{"compound": "Tl2HgCdInTa3O14", "space_group": "C2/c", "method": "r2SCAN+rVV10", "energy of formation [eV per atom]": -2.10}
{"compound": "monoclinic Al4As4MgTe", "space_group": "P21", "method": "r2SCAN", "energy of formation [eV per atom]": -0.65}
{"compound": "tetragonal FH4Li4Rh", "space_group": "I4/m", "method": "r2SCAN", "energy of formation [eV per atom]": -0.84}
{"compound": "orthorhombic ordered Mg0.5Zn0.5O", "space_group": "Pmmn", "method": "r2SCAN", "energy of formation [eV per atom]": -2.25}
{"compound": "MgHg10TcSe4S8", "space_group": "P1", "method": "r2SCAN+rVV10", "energy of formation [eV per atom]": -0.26}
{"compound": "orthorhombic BrK3O", "space_group": "Pnma", "system": "no spin", "method": "r2SCAN+rVV10", "energy of formation [eV per atom]": -1.51}
{"compound": "orthorhombic HgMoO4", "space_group": "Cmcm", "method": "r2SCAN+U", "energy of formation [eV per atom]": -1.42}
{"compound": "triclinic B2CsO5TlZn", "space_group": "P-1", "method": "r2SCAN", "energy of formation [eV per atom]": -2.06}
{"compound": "zinc-blende MnN", "space_group": "F-43m", "method": "OFR2", "energy of formation [eV per atom]": -0.49}
{"compound": "monoclinic CsP3Si3", "space_group": "C2/m", "method": "r2SCAN+rVV10", "energy of formation [eV per atom]": -0.39}
{"compound": "Li8Hf3TiN8", "space_group": "Pm", "method": "r2SCAN", "energy of formation [eV per atom]": -1.31}
{"compound": "tetragonal Ge4Zr5", "space_group": "P4/m", "method": "r2SCAN", "energy of formation [eV per atom]": -0.71}
{"compound": "monoclinic O28RuTa3Y12", "space_group": "P2", "method": "r2SCAN", "energy of formation [eV per atom]": -3.55}
{"compound": "tetragonal CrFe2Pt4", "space_group": "I4/mmm", "method": "r2SCAN", "energy of formation [eV per atom]": -0.33}
{"compound": "TaNi13Pd2Al4", "space_group": "P4/m", "method": "r2SCAN", "energy of formation [eV per atom]": -0.43}
{"compound": "orthorhombic Cd31ReSe8Te24", "space_group": "Cmm2", "method": "r2SCAN+rVV10", "energy of formation [eV per atom]": -0.49}
{"compound": "rhombohedral N4Sc5", "space_group": "R-3m", "method": "r2SCAN+rVV10", "energy of formation [eV per atom]": -2.01}
{"compound": "L21 AlCo2Nb", "method": "r2SCAN", "energy of formation [eV per atom]": -0.46}
{"compound": "hexagonal CTi", "space_group": "P63/mmc", "method": "r2SCAN", "energy of formation [eV per atom]": -0.83, "experiment": "CTi (NaCl type, Fm-3m): formation enthalpy = -184.6 kJ/mol (293 K)"}
{"compound": "orthorhombic Nd2O12Pa3Sm", "space_group": "Imma", "method": "r2SCAN", "energy of formation [eV per atom]": -3.95}
{"compound": "orthorhombic IrPtRe", "space_group": "Pnma", "method": "r2SCAN+rVV10", "energy of formation [eV per atom]": -0.08}
{"compound": "tetragonal GaN2Nd", "space_group": "I-42d", "method": "r2SCAN", "energy of formation [eV per atom]": -0.93}
{"compound": "trigonal C6Ir2Ti7", "space_group": "P-3m1", "method": "r2SCAN", "energy of formation [eV per atom]": -0.85}
{"compound": "orthorhombic BNi", "space_group": "Pnma", "method": "r2SCAN", "energy of formation [eV per atom]": -0.24, "experiment": "BNi (Cmcm): formation enthalpy = -46 kJ/mol, or -0.2384 eV/atom (quoted from thermochemical reference data)"}
{"compound": "orthorhombic Cu24O32PbSr7", "space_group": "Pmmm", "method": "r2SCAN+U", "energy of formation [eV per atom]": -1.31}
{"compound": "triclinic O8Ti4V", "space_group": "P1", "method": "r2SCAN+U", "energy of formation [eV per atom]": -2.95}
{"compound": "triclinic AlCa12Gd5O36Ta6", "space_group": "P-1", "method": "r2SCAN", "energy of formation [eV per atom]": -3.40}
{"compound": "Mg2HfV2O6", "space_group": "Pnma", "method": "r2SCAN+U", "energy of formation [eV per atom]": -2.87}
{"compound": "Ti4Sn14IrTaO40", "space_group": "P-1", "method": "r2SCANh", "energy of formation [eV per atom]": -2.16}
{"compound": "KNa3Be4Sb4", "space_group": "P-3m1", "method": "r2SCAN", "energy of formation [eV per atom]": -0.32}
{"compound": "trigonal Cu2KNa2Ni4Sn6Zr5", "space_group": "P3m1", "method": "r2SCAN+rVV10", "energy of formation [eV per atom]": -0.52}
{"compound": "trigonal S18Se8Ti13", "space_group": "P-3", "method": "r2SCAN+rVV10", "energy of formation [eV per atom]": -1.45}